DFT results

SnTe (Pnma), at 1 GPa; HISS+SOC; calculated VBM–CBM gap: 0.27 eV [observed: SnTe (Fm-3m) at ambient pressure: band gap 0.18 eV]
tetradymite (Te2Bi2S) (R-3m); HSE06+D3; calculated Eg^dir: 0.726 eV [observed: band gap 0.22 eV (polycrystal, from the Seebeck coefficient against temperature)]